First-principles data

Calculations on hexagonal VSi₂ with DFT-r2SCAN yield a spin moment of V of 0.22 μB.
With r2SCAN+D4, we obtain for BeAl2O4 in Pnma a formation energy of -3.3 eV/atom. When BeAl2O4 (Pnma) is measured, the formation enthalpy is -549.4 kcal/mol (298 K).
Calculations on gamma-CuI with BEEF-vdW yield a theoretical band gap of 1.1 eV. As measured, it has a band gap of 3.0 eV (approximate).
Calculations on BaMgF₄ in Cmc2₁, orthorhombic with r2SCAN0 yield a theoretical band gap of 10.7 eV. Measurements on it find an optical gap of 9.5 eV (absorption onset from transmission and excitation spectra).
With revPBE, we obtain for Ba₂In₂Se₅ in Pbca, orthorhombic a formation energy of -1.2 eV/atom.
With r2SCAN+D4, we obtain for diamond cubic Si in Fd-3m a static dielectric constant of 12. In experiments on it, the static permittivity is 12 (intrinsic).
Calculations on wurtzite MgTe with vdW-DF-cx yield a volume of 34 Å³/atom. In experiments on MgTe (P63mc), the volume is 32.42 Å³/atom (diffraction).
Calculations on tephroite (Mn₂SiO₄) with HSEsol yield an elastic constant C33 of 265 GPa, an elastic constant C44 of 53.9 GPa and an elastic constant C66 of 43.0 GPa.
With HSE06+D3, we obtain for zircon LuVO₄ a highest phonon at Γ with LO-TO splitting of 1011 cm⁻¹.
With HSE06, corrected for spin-orbit coupling, we obtain for Pb5S2I6 in C2/m a formation energy of -0.6 eV/atom.
Calculations on LiBa₄Ga₅Se₁₂ in P4̄2₁c, tetragonal (after r2SCAN+rVV10 structural relaxation) with DD-RSH-CAM with spin-orbit coupling yield a theoretical least direct gap of 3.39 eV.
Calculations on NaYbP₂S₆ in P1̄, triclinic with DFT-PBE yield a lattice constant a of 7.025 Å, a lattice constant b of 7.255 Å, a lattice constant c of 9.225 Å, a cell angle α of 86.58 degrees, a cell angle β of 87.47 degrees and a cell angle γ of 88.46 degrees.
Calculations on chalcopyrite CuInTe₂ with HSE06+D3 yield a theoretical band gap of 1.2 eV. As measured, it has a band gap of 1.06 eV.
With AM05, we obtain for Lu₅Ge₃ in P6₃/mcm, hexagonal a formation energy of -0.8 eV/atom. When Lu5Ge3 (P63/mcm) is measured, the formation enthalpy is -744.8 kJ/mol (298.15 K).
With vdW-DF-cx, we obtain for AgAsSe2 in R-3m a lattice constant a of 3.882 Å and a lattice constant c of 19.203 Å. Experiment gives it a = 3.915, c = 20.376 Å (diffraction).
With LAK, we obtain for cubic ZrW₂O₈ in P2₁3, cubic a lattice constant a of 9.240 Å. In the lab, it shows a = 9.155 Å (302 K, diffraction).
Calculations on barium hexaferrite (BaFe₁₂O₁₉) with PBE+U yield a formation energy of -1.8 eV/atom.
With optB88-vdW, we obtain for matlockite-type BaClF an elastic constant C33 of 67.8 GPa, an elastic constant C44 of 20.7 GPa and an elastic constant C66 of 25.7 GPa. As measured, it has a C33 of 65.6 GPa (sound velocities), a C44 of 20.4 GPa (sound velocities) and a C66 of 23.8 GPa (sound velocities).
With DFT (LDA), we obtain for C15 YAl₂ an isotropic shear modulus of 67.2 GPa, an isotropic Young's modulus of 161 GPa, an isotropic Poisson's ratio of 0.198, an elastic constant C11 of 190 GPa, an elastic constant C12 of 38.3 GPa and an elastic constant C13 of 38.3 GPa. Measurements on it find a C11 of 171 GPa.
Calculations on Nb3Br8 in R-3m with r2SCAN+D3 (remark: without LO-TO splitting) yield a highest zone-center phonon of 308 cm-1. As measured, it has a highest zone-centre phonon of 310 cm⁻¹ (300 K, polarized Raman scattering).
With revTPSS, we obtain for CuFeS2 in I-42d a formation energy of -0.2 eV/atom. When it is measured, the formation enthalpy is -181 kJ/mol (tetragonal).
Calculations on half-Heusler GdPdBi with r2SCANh (remark: in its own antiferromagnetic order) yield a magnetic moment of 0.0 μB/atom.
Calculations on rock-salt EuTe with BLYP yield a TO phonon at Γ of 92.2 cm⁻¹. Experimentally, it has a zone-centre TO phonon of 102.3 cm⁻¹ (IR measurements).
With HSEsol, we obtain for Ba3GeS5 in Pnma a volume of 27 Å³/atom. Measurements on it find a volume of 27.49 Å³/atom (296 K, diffraction).
Calculations on bertrandite (Be₄Si₂O₇(OH)₂) with HSE06+D3 yield an isotropic shear modulus of 81.4 GPa, an isotropic Young's modulus of 179 GPa, an isotropic Poisson's ratio of 0.102, an elastic constant C11 of 225 GPa, an elastic constant C12 of 5.4 GPa and an elastic constant C13 of 22.7 GPa.
With DFT (LDA), we obtain for orthorhombic SrH₂ a lattice constant a of 6.150 Å, a lattice constant b of 3.761 Å and a lattice constant c of 7.123 Å. In experiments on it, a = 6.361, b = 3.857, c = 7.303 Å (293 K, diffraction, on the paper's own axes).
With PBE0, we obtain for Ni2SiO4 in Fd-3m a spin moment of Ni of 1.72 μB. As measured, Ni2SiO4 (Pnma) has an ordered moment of 2.03 μB (for Ni, 2 K, neutron powder diffraction).
With DFT-r2SCAN, we obtain for NiNb2O6 in Pbcn a magnetic moment of 0.2 μB/atom.
With rev-vdW-DF2, we obtain for RbCaF₃ in Pm3̄m, cubic a formation energy of -3.6 eV/atom.
With revPBE+D3, we obtain for RbCuZrS₃ in Cmcm, orthorhombic a lattice constant a of 3.697 Å, a lattice constant b of 14.507 Å and a lattice constant c of 9.686 Å. In the lab, RbCuZrS3 (Cmcm) shows a = 3.76 Å (single crystal, 293 K, single-crystal X-ray diffraction, on the paper's own axes).
With optB86b-vdW, we obtain for VMoO₅ in P4/n, tetragonal a formation energy of -2.3 eV/atom.
Calculations on HgCdSBr in Cmmm, orthorhombic with HSEsol yield a volume of 27 Å³/atom.